rhombohedral silver chromium disulfide (AgCrS2) (R3m, #160), +2% biaxial strain parallel to (0001); LDA (VWN); maximum local spin moment 2.725 μB; vs experimental value: unstrained AgCrS2 (R3m): ordered moment = 2.66 μB (for Cr, 1.5 K, neutron powder diffraction)
tetragonal ordered Ga0.2Sc0.8N (I4/m, #87), lattice fixed to that of InSc4N5; HSE03; theoretical minimum direct energy gap 2.271 eV
monoclinic ZrNb2MoN4 (P2/m, #10), +1.6% strain applied along the [010] axis; DFT (PBEsol); distance from N to its farthest first-shell neighbor 2.277 angstrom; mean lateral strain ε_lat -0.415 %
Sr2HfNbO6 (P4/mmm); WC; DOS within ~0.2 eV of E_F 0.220 states/eV per atom
monoclinic Bi3Se4Br (C2/m, #12), +1.6% strain applied along the [010] axis; SevenNet-l3i5+D3(BJ) (machine-learned potential); mean atomic volume 28 A^3/atom
monoclinic ordered MoS0.75SeTe0.25 (Pm, #6); PBE+D3(BJ); E_f -0.7 eV atom⁻¹
YPbPO (P4/mmm); DFT (PBE); E_f -1.2 eV atom⁻¹
orthorhombic Cs2PbSnI6 (Pmc21, #26); PET-OMAD-S+D3(BJ) (machine-learned potential); incompressibility 17 GPa
B-niobium(V) oxide; PET-OMat-S+D3(BJ) (machine-learned potential); mean atomic volume 12 A^3/atom; vs experimental value: volume = 11.91 Å³/atom (diffraction)
MoReS4, 2D sheet, strained +1.5% along both in-plane axes; DFT-LDA; mean NN distance 2.368 angstrom; thickness d from the bottommost to the topmost atom 3.231 angstrom; shortest bond length from Re to its first coordination sphere 2.352 angstrom; distance from Re to its farthest first-shell neighbor 2.386 angstrom
rhombohedral Cd3BeS3Se (R3m, #160); DFT (PBEsol); ε(0) 10
Mo3Ga (Cmmm); revPBE; DOS within ~0.2 eV of E_F 0.593 states/eV per atom; mean magnitude of the group velocity on the Fermi surface 5.229 10⁵ m/s
orthorhombic aluminum antimonide (AlSb) (Pmmn, #59), +0.8% biaxial strain parallel to (100); DFT (PBE); lowest optical-branch frequency at the BZ center (negative for an imaginary mode) 19.32 cm⁻¹
ZnMnSeTe (R-3m), spins alternating (0001) planes; DFT (PBEsol); DOS within ~0.4 eV of E_F 0.313 states/eV per atom; spin polarization near E_F -20.54 %; maximum local spin moment 4.470 μB
tetragonal TiNbO4 (I-4m2, #119), +1.6% strain applied along the [110] axis; DFT (PBEsol); mean atomic volume 12 A^3/atom
monoclinic Sb7Br3 (C2/m, #12), at 3 GPa; DFT (PBEsol); unit-cell edge length a 14.93 angstrom; cell parameter along the b axis 5.638 angstrom; length of lattice vector c 6.853 angstrom; density 6.754 g/cm3; mean NN distance 2.823 angstrom; mean distance d_avg of the 8 nearest atoms from the Sb site 3.168 angstrom
rhombohedral ordered Rb0.5Li0.5TaO3 (R32, #155), at 20 GPa; DFT (PBEsol); ΔV/V -11.32 %
tetragonal ErNi2Si2 (I4/mmm, #139), under biaxial strain of +3% in the (100) plane, other dimensions fixed; DFT (PBEsol) (remark: doubtful: the run may have ended in a false, metastable or unconverged electronic or spin state); DOS within ~0.2 eV of E_F 3.705 states/eV per atom; spin polarization near E_F -81.69 %; maximum local spin moment 2.495 μB; total energy per atom referenced to zero strain 90.67 meV/atom
TaCoW2 (F-43m); SevenNet-0 (machine-learned potential) (remark: not the ground state); polycrystalline longitudinal elastic wave velocity v_l 4.532 km s⁻¹; transverse elastic wave velocity in the polycrystal 1.574 km s⁻¹; Debye temperature from elastic constants 214.6 K
monoclinic ordered W0.5Mo0.5O3 (P21, #4), -0.75% strain applied along the [010] axis; PW91; directionally averaged hole effective mass (harmonic mean) 1.711 m_0
wurtzite GaN (P63mc), -0.75% biaxial strain in the (0001) plane; r²SCAN+D3(BJ)-ATM; electron effective mass m* 0.19 m_0; vs experimental value: unstrained GaN (P63mc): electron mass = 0.22 m_e (300 K, experimental literature value)
wurtzite magnesium telluride, -2.4% biaxial strain parallel to (0001); DFT (PBEsol); lowest optical-branch frequency at the BZ center (negative for an imaginary mode) 33.27 cm⁻¹; ε_∞ (isotropic average) 5.609; direction-averaged n(0) 2.368; n_e − n_o 0.029
MgS2 (R-3m), +3% shear strain between [0001] and [1-100]; DFT (PBEsol) (remark: without LO-TO splitting); maximum zone-center phonon frequency (no LO-TO splitting) 508 cm⁻¹
InAlSb2 (R3m); PET-OMat-S+D3(BJ) (machine-learned potential); transverse elastic wave velocity in the polycrystal 2.000 km s⁻¹; Debye temperature from elastic constants 209.7 K